Ca2PBr [R-3m, no. 166]; PET-OMat-S (machine-learned potential); single-crystal elastic constant C44: 16.29 GPa; Poisson's ratio ν_H in the Hill approximation: 0.244; speed of sound (longitudinal, polycrystalline): 4.607 km s⁻¹; polycrystalline shear wave velocity: 2.679 km s⁻¹; θ_D from the mean sound velocity: 293.1 K
α-Ti [P63/mmc]; PET-OMAD-S (machine-learned potential); single-crystal elastic constant C44: 41.94 GPa; Poisson's ratio ν_H in the Hill approximation: 0.309; speed of sound (longitudinal, polycrystalline): 6.020 km s⁻¹; polycrystalline shear wave velocity: 3.168 km s⁻¹; θ_D from the mean sound velocity: 412.5 K; vs measured: C44 46.7 GPa (hcp, single crystal, 298 K), Poisson's ratio 0.33 (alpha, hcp, commercially pure), longitudinal speed of sound 6070 m/s (298 K), transverse speed of sound 3.19 km/s (polycrystal), Debye temperature 420 K (low-temperature value)
hcp magnesium, under an applied pressure of 2 GPa; PET-OMAD-S (machine-learned potential); single-crystal elastic constant C44: 21.20 GPa; Poisson's ratio ν_H in the Hill approximation: 0.278; speed of sound (longitudinal, polycrystalline): 6.238 km s⁻¹; polycrystalline shear wave velocity: 3.461 km s⁻¹; θ_D from the mean sound velocity: 414.1 K; vs measured: Mg (P63/mmc) at ambient pressure: C44 16.5 GPa (single crystal), Poisson's ratio 0.291, longitudinal speed of sound 5.77 km/s (drawn, annealed), transverse speed of sound 3050 m/s (298 K, annealed), Debye temperature 406 K
ilmenite CdSnO3 [R-3]; DFT (PBEsol); single-crystal elastic constant C44: 31.37 GPa; highest zone-center phonon frequency of the computed cell: 595.9 1/cm; Poisson's ratio ν_H in the Hill approximation: 0.358; speed of sound (longitudinal, polycrystalline): 5.373 km s⁻¹; polycrystalline shear wave velocity: 2.529 km s⁻¹; θ_D from the mean sound velocity: 359.8 K; vs measured: CdSnO3 (perovskite structure, Pnma): longitudinal speed of sound 6.33 km/s (polycrystal), transverse speed of sound 3.38 km/s (polycrystal)
ZnHgS2 [P63mc, no. 186]; Stillinger-Weber (force field); single-crystal elastic constant C44: 23.31 GPa; Poisson's ratio ν_H in the Hill approximation: 0.353; speed of sound (longitudinal, polycrystalline): 4.503 km s⁻¹; polycrystalline shear wave velocity: 2.146 km s⁻¹; θ_D from the mean sound velocity: 255.2 K
Au [Fm-3m]; DFT (PBEsol); single-crystal elastic constant C44: 35.21 GPa; orientationally averaged unscreened plasma frequency: 8.937 eV; product of resistivity and electron mean free path, averaged over directions: 8.351 10⁻¹⁶ Ω m²; Poisson's ratio ν_H in the Hill approximation: 0.435; speed of sound (longitudinal, polycrystalline): 3.289 km s⁻¹; polycrystalline shear wave velocity: 1.112 km s⁻¹; vs measured: C44 42 GPa (fcc), plasma energy 8.45 eV (Drude fit to optical data), Poisson's ratio 0.44 (293 K), longitudinal speed of sound 3240 m/s (293 K, hard-drawn), transverse speed of sound 1.2 km/s (polycrystal, 295 K)
W2MoC3 [P-6m2]; SevenNet-0 (machine-learned potential); single-crystal elastic constant C44: 139.8 GPa; Poisson's ratio ν_H in the Hill approximation: 0.339; speed of sound (longitudinal, polycrystalline): 6.561 km s⁻¹; polycrystalline shear wave velocity: 3.237 km s⁻¹; θ_D from the mean sound velocity: 493.5 K
Sn2Cu3Pd3 [P-6m2, no. 187]; MACE-MPA-0 (machine-learned potential); single-crystal elastic constant C44: 37.43 GPa; Poisson's ratio ν_H in the Hill approximation: 0.347; speed of sound (longitudinal, polycrystalline): 4.084 km s⁻¹; polycrystalline shear wave velocity: 1.976 km s⁻¹; θ_D from the mean sound velocity: 264.3 K
GaInBP3 [P3m1]; PET-OMat-S (machine-learned potential); single-crystal elastic constant C44: 41.83 GPa; Poisson's ratio ν_H in the Hill approximation: 0.266; theoretical Vickers hardness (H_v, empirical model): 6.730 GPa; speed of sound (longitudinal, polycrystalline): 5.822 km s⁻¹; polycrystalline shear wave velocity: 3.289 km s⁻¹; θ_D from the mean sound velocity: 405.6 K
Pd (palladium); DFT (r2SCAN); single-crystal elastic constant C44: 57.24 GPa; orientationally averaged unscreened plasma frequency: 7.288 eV; product of resistivity and electron mean free path, averaged over directions: 4.489 10⁻¹⁶ Ω m²; Poisson's ratio ν_H in the Hill approximation: 0.406; speed of sound (longitudinal, polycrystalline): 4.450 km s⁻¹; polycrystalline shear wave velocity: 1.772 km s⁻¹; vs measured: C44 71.2 GPa (0 K, adiabatic), plasma energy 5.46 eV (Drude fit by eye to infrared optical constants), Poisson's ratio 0.39 (fcc, 298 K, annealed), longitudinal speed of sound 4540 m/s (fcc, 293 K), transverse speed of sound 1900 m/s, or 1.9 km/s (fcc)
2H-AgCoO2 [P63/mmc]; DFT (PBEsol); single-crystal elastic constant C44: 22.59 GPa; Poisson's ratio ν_H in the Hill approximation: 0.361
rock salt niobium carbide, under an applied pressure of 5 GPa; DFT (PBEsol); single-crystal elastic constant C44: 173.8 GPa; Poisson's ratio ν_H in the Hill approximation: 0.234; speed of sound (longitudinal, polycrystalline): 8.912 km s⁻¹; polycrystalline shear wave velocity: 5.253 km s⁻¹; θ_D from the mean sound velocity: 783.1 K; vs measured: NbC (NaCl type, Fm-3m) at ambient pressure: Debye temperature 761 K (calorimetric); NbC (fcc, Fm-3m) at ambient pressure: Poisson's ratio 0.21; NbC (rock salt, Fm-3m) at ambient pressure: C44 150 GPa (single crystal)
ScB2C2 [P4/mbm, no. 127]; PET-OMAD-S (machine-learned potential); single-crystal elastic constant C44: 64.40 GPa; Poisson's ratio ν_H in the Hill approximation: 0.242; speed of sound (longitudinal, polycrystalline): 10.11 km s⁻¹; polycrystalline shear wave velocity: 5.896 km s⁻¹; θ_D from the mean sound velocity: 940.5 K
CsCl-type PdCu; DFT (PBE); single-crystal elastic constant C44: 90.68 GPa; orientationally averaged unscreened plasma frequency: 5.665 eV; product of resistivity and electron mean free path, averaged over directions: 9.695 10⁻¹⁶ Ω m²; Poisson's ratio ν_H in the Hill approximation: 0.366
NaYS2 (sodium yttrium sulfide) [R-3m, no. 166], under an applied pressure of 1 GPa; PET-OMAD-S (machine-learned potential); single-crystal elastic constant C44: 35.16 GPa; Poisson's ratio ν_H in the Hill approximation: 0.232; speed of sound (longitudinal, polycrystalline): 5.527 km s⁻¹; polycrystalline shear wave velocity: 3.263 km s⁻¹; θ_D from the mean sound velocity: 386.1 K
antifluorite lithium selenide [Fm-3m, no. 225]; DFT (PBEsol); single-crystal elastic constant C44: 28.35 GPa; Poisson's ratio ν_H in the Hill approximation: 0.195; speed of sound (longitudinal, polycrystalline): 4.921 km s⁻¹; polycrystalline shear wave velocity: 3.028 km s⁻¹; θ_D from the mean sound velocity: 383.0 K
HfV3CN3 [P4mm, no. 99]; GFN1-xTB (tight binding); single-crystal elastic constant C44: 84.65 GPa; Poisson's ratio ν_H in the Hill approximation: 0.290; speed of sound (longitudinal, polycrystalline): 6.313 km s⁻¹; polycrystalline shear wave velocity: 3.436 km s⁻¹; θ_D from the mean sound velocity: 551.1 K
CaCS3 [R-3c, no. 167]; MACE-MPA-0 (machine-learned potential) (remark: doubtful: it relaxed to a cell whose proportions differ from the given one's by over 8%); single-crystal elastic constant C44: 11.22 GPa; Poisson's ratio ν_H in the Hill approximation: 0.435; speed of sound (longitudinal, polycrystalline): 4.342 km s⁻¹; polycrystalline shear wave velocity: 1.475 km s⁻¹; θ_D from the mean sound velocity: 175.4 K
MoTa [P4/nmm, no. 129]; PET-OMAD-S (machine-learned potential); single-crystal elastic constant C44: 60.43 GPa; Poisson's ratio ν_H in the Hill approximation: 0.356; speed of sound (longitudinal, polycrystalline): 4.689 km s⁻¹; polycrystalline shear wave velocity: 2.219 km s⁻¹; θ_D from the mean sound velocity: 292.5 K
SrHBr (strontium hydride bromide) [P4/nmm, no. 129]; DFT (PBEsol); single-crystal elastic constant C44: 26.72 GPa; highest zone-center phonon frequency of the computed cell: 916.8 1/cm; Poisson's ratio ν_H in the Hill approximation: 0.250; speed of sound (longitudinal, polycrystalline): 3.923 km s⁻¹; polycrystalline shear wave velocity: 2.264 km s⁻¹; θ_D from the mean sound velocity: 271.8 K
AlGa2NAs2 [I-4m2, no. 119]; DFT (PBEsol); single-crystal elastic constant C44: 54.75 GPa; Poisson's ratio ν_H in the Hill approximation: 0.282; theoretical Vickers hardness (H_v, empirical model): 6.965 GPa; speed of sound (longitudinal, polycrystalline): 5.534 km s⁻¹; polycrystalline shear wave velocity: 3.048 km s⁻¹; θ_D from the mean sound velocity: 383.0 K
HfSiC2 [P-4m2, no. 115]; DFT (PBE); single-crystal elastic constant C44: 26.55 GPa; Poisson's ratio ν_H in the Hill approximation: 0.381; speed of sound (longitudinal, polycrystalline): 5.587 km s⁻¹; polycrystalline shear wave velocity: 2.450 km s⁻¹; θ_D from the mean sound velocity: 347.5 K
AlCuTi2 [P4/mmm, no. 123]; EAM (force field); single-crystal elastic constant C44: 50.70 GPa; Poisson's ratio ν_H in the Hill approximation: 0.355; speed of sound (longitudinal, polycrystalline): 5.067 km s⁻¹; polycrystalline shear wave velocity: 2.400 km s⁻¹; θ_D from the mean sound velocity: 318.9 K
rock salt scandium antimonide [Fm-3m, no. 225]; DFT (PBEsol); single-crystal elastic constant C44: 23.13 GPa; Poisson's ratio ν_H in the Hill approximation: 0.278; speed of sound (longitudinal, polycrystalline): 4.646 km s⁻¹; polycrystalline shear wave velocity: 2.575 km s⁻¹; θ_D from the mean sound velocity: 294.0 K
AlB2-type VB2 [P6/mmm], at 10 GPa; PET-OMAD-S (machine-learned potential); single-crystal elastic constant C44: 254.5 GPa; Poisson's ratio ν_H in the Hill approximation: 0.168; speed of sound (longitudinal, polycrystalline): 10.69 km s⁻¹; polycrystalline shear wave velocity: 6.756 km s⁻¹; θ_D from the mean sound velocity: 1136 K; vs measured: VB2 (P6/mmm) at ambient pressure: Debye temperature 693 K (calorimetric, low-temperature heat capacity)
HfTiCP [P4/mmm, no. 123]; SevenNet-0 (machine-learned potential); single-crystal elastic constant C44: 75.46 GPa; Poisson's ratio ν_H in the Hill approximation: 0.261; speed of sound (longitudinal, polycrystalline): 6.655 km s⁻¹; polycrystalline shear wave velocity: 3.784 km s⁻¹; θ_D from the mean sound velocity: 512.1 K
CsCl-type RuHf; LAK; single-crystal elastic constant C44: 90.11 GPa; Poisson's ratio ν_H in the Hill approximation: 0.258; speed of sound (longitudinal, polycrystalline): 5.078 km s⁻¹; polycrystalline shear wave velocity: 2.898 km s⁻¹; θ_D from the mean sound velocity: 369.3 K
Rb3As (rubidium arsenide) [P63/mmc, no. 194]; DFT (PBEsol); single-crystal elastic constant C44: 4.08 GPa; Poisson's ratio ν_H in the Hill approximation: 0.320; speed of sound (longitudinal, polycrystalline): 2.381 km s⁻¹; polycrystalline shear wave velocity: 1.226 km s⁻¹; θ_D from the mean sound velocity: 117.7 K
rock salt barium selenide [Fm-3m, no. 225], under an applied pressure of 3 GPa; DFT (PBEsol); single-crystal elastic constant C44: 13.82 GPa; Poisson's ratio ν_H in the Hill approximation: 0.298; speed of sound (longitudinal, polycrystalline): 3.988 km s⁻¹; polycrystalline shear wave velocity: 2.141 km s⁻¹; θ_D from the mean sound velocity: 222.1 K
antifluorite lithium oxide; DFT (LDA); single-crystal elastic constant C44: 67.52 GPa; Poisson's ratio ν_H in the Hill approximation: 0.171; speed of sound (longitudinal, polycrystalline): 9.583 km s⁻¹; polycrystalline shear wave velocity: 6.038 km s⁻¹; θ_D from the mean sound velocity: 1007 K; vs measured: C44 59 GPa (300 K, inelastic neutron scattering)
RuCuAl2 [P4/mmm]; PET-OMat-S (machine-learned potential); single-crystal elastic constant C44: 99.35 GPa; Poisson's ratio ν_H in the Hill approximation: 0.263; speed of sound (longitudinal, polycrystalline): 6.309 km s⁻¹; polycrystalline shear wave velocity: 3.576 km s⁻¹; θ_D from the mean sound velocity: 498.2 K
HfTiN2 [R3m]; PET-MAD-S 1.6 (machine-learned potential); single-crystal elastic constant C44: 72.34 GPa; Poisson's ratio ν_H in the Hill approximation: 0.320; speed of sound (longitudinal, polycrystalline): 6.040 km s⁻¹; polycrystalline shear wave velocity: 3.111 km s⁻¹; θ_D from the mean sound velocity: 437.6 K